Calculated properties

Within DFT-r2SCAN, Ga₂Ir₂Ba [#139] is found to have a bulk elastic modulus of 71 GPa.
Ta4GaC3 [P63/mmc] (no spin) was studied in DFT-r2SCAN, where its formation enthalpy equals -0.66 eV per atom.
Within DFT-r2SCAN, Re3MnRu [C2/m] is found to have a largest atomic magnetic moment of 3.34 μB, a saturation magnetisation μ_0M_s of 0.00 T, an absolute value of the spin polarization at E_F of 0.0 % and an energy change from FM to the most stable non-FM ordering of -167.9 meV per magnetic atom.
Within r2SCAN+rVV10, NbOCl₃ [#113] (non-spin-polarized) is found to have a formation enthalpy of -1.98 eV per atom. As measured, NbOCl3 (P42/mnm) has a formation enthalpy of -879.5 kJ/mol (298 K).
TlRbSe [#156] was studied in r2SCAN+rVV10, where its modulus of elasticity in shear equals 7 GPa and its Young's modulus E equals 20 GPa.
Within DFT-PBE, Sn₂MnO₆ [#136] is found to have an atomic volume of 11.5 Å³/atom.
CoCaO₂ [#113] was studied in r2SCAN+U, where its atomic volume equals 12.7 Å³/atom.
aragonite CaCO₃ [#62] was studied in DFT-r2SCAN, where its density equals 2.96 g/cm^3, its decomposition energy ΔE_d (compound minus competing phases) equals -223 meV atom⁻¹ and its cohesive energy equals 6.08 eV per atom. In the lab, it shows a density of 2.94 g/cm³ (orthorhombic, single crystal). In the lab, CaCO3 (R-3c) shows a cohesive energy of 2849.3 kJ/mol (298 K, standard enthalpy of atomisation).
Within DFT-HSE06, Si₂O₃Cl₂ [#150] is found to have a calculated band gap of 7.27 eV.
Within DFT-r2SCAN, Au₂Ca [#74] is found to have an atomic volume of 22.4 Å³/atom. In experiments on Au2Ca (Imma), the volume is 21.88 Å³/atom (diffraction).
MgOHBr [#186] was studied in DFT-PBE, where its formation enthalpy equals -1.61 eV per atom.
Within DFT-r2SCAN, Hf₆SiAs₂ [#174] is found to have an atomic volume of 19.0 Å³/atom.